{"compound": "ceria (cerium(IV) oxide)", "space_group": "Fm-3m", "method": "DFT (PBE)", "atomic volume [Å³ per atom]": 13.6, "experiment": "volume = 13.20 Å³/atom (diffraction)"}